compound & symmetry & system & experiment & method & volume [Å³/atom] \\
\hline
trigonal Cr$_{2}$FeO$_{8}$Sr & #164 & uniaxial [11$\bar{2}$0] strain of +1% & - & PBEsol & 14.0 \\
tetragonal Ru$_{8}$W & #139 & - & - & r²SCAN & 13.8 \\
tetragonal uranium nitride chloride (UNCl) & #129 & - & volume 17.97 Å³/atom (diffraction) & PBEsol & 16.9 \\
tetragonal ordered ScHf$_{0.5}$Zr$_{1.5}$Zn$_{3}$ & #107 & -1% isotropic strain within the (001) plane & - & PET-OMat-S (machine-learned potential) & 18.5 \\